[WC] YGe2 (I41/amd): atomic volume = 21.2 Å³ per atom
[LDA] Rb2InBiBr6 (Fm-3m): atomic volume = 37.2 Å³ per atom
[PBEsol] hexagonal SnCoZn2 (P6_3/mmc): atomic volume = 15.4 Å³ per atom
[PBEsol+D3] rhombohedral SrAsH (R3m), biaxial ε∥ = +0.75%, (0001) plane: atomic volume = 21.1 Å³ per atom
[SevenNet-0 (machine-learned potential)] Ti3Sn (Pm-3m), +0.8% biaxial strain in the (001) plane: atomic volume = 18.1 Å³ per atom
[r²SCAN] LaCuGe (P-6m2), +0.75% biaxial strain in the (0001) plane: atomic volume = 22.3 Å³ per atom
[r²SCAN] orthorhombic Cd5MgTe6 (C222): atomic volume = 35.0 Å³ per atom
[r2SCAN+D3(BJ)] hexagonal Xe (P6_3/mmc), biaxial ε∥ = -3.6%, (0001) plane: atomic volume = 57.6 Å³ per atom
[r2SCAN+D3(BJ)] monoclinic C7H4NiO2S7 (C2/c): atomic volume = 14.9 Å³ per atom [lab value: volume 15.38 Å³/atom (diffraction)]
[SCAN] tetragonal InAlMn2N (P4/mmm) (remark: doubtful): atomic volume = 14.0 Å³ per atom
[HSE06] rhombohedral InRu4Nb3 (R-3m), biaxial ε∥ = -0.75%, (0001) plane: atomic volume = 15.5 Å³ per atom
[PBEsol] orthorhombic Mo3Ta (Immm): atomic volume = 15.8 Å³ per atom
[SevenNet-l3i5 (machine-learned potential)] orthorhombic NbZrAl4O10 (Amm2): atomic volume = 11.4 Å³ per atom
[r²SCAN] trigonal CrKRb2I6 (P-3m1): atomic volume = 48.8 Å³ per atom
[PBEsol] V2CrIr9 (P4/mmm): atomic volume = 13.6 Å³ per atom
[r2SCAN+D3(BJ)] triclinic C14H10N4O4 (P-1), P = 1 GPa: atomic volume = 9.5 Å³ per atom [lab value: C14H10N4O4 (P-1) at ambient pressure: volume 10.53 Å³/atom (298 K, diffraction)]
[PET-OMat-S (machine-learned potential)] tetragonal Li2IrAl (I4/mmm): atomic volume = 13.9 Å³ per atom
[PBEsol] trigonal RhNiF6 (P-31c): atomic volume = 11.3 Å³ per atom
[rev-vdW-DF2] rhombohedral Ge3Bi2Se6 (R3m): atomic volume = 25.8 Å³ per atom
[PET-MAD-S 1.6 (machine-learned potential)] triclinic Nb3Ta10 (P-1), P = 6 GPa: atomic volume = 17.4 Å³ per atom
[MACE-MPA-0 (machine-learned potential)] AgRbLi2Te2 (P4mm): atomic volume = 29.3 Å³ per atom
[SevenNet-0 (machine-learned potential)] Mo6Co7 (R-3m), +2.4% uniaxial strain along [0001]: atomic volume = 12.8 Å³ per atom [lab value: unstrained Mo6Co7 (R-3m): volume 12.90 Å³/atom (diffraction)]
[PET-OMat-S (machine-learned potential)] Li2HgSiS2Se2 (Fmm2): atomic volume = 22.9 Å³ per atom
[HSE06] rhombohedral VAuF6 (R-3), [0001] axis strained uniaxially by +1%: atomic volume = 16.2 Å³ per atom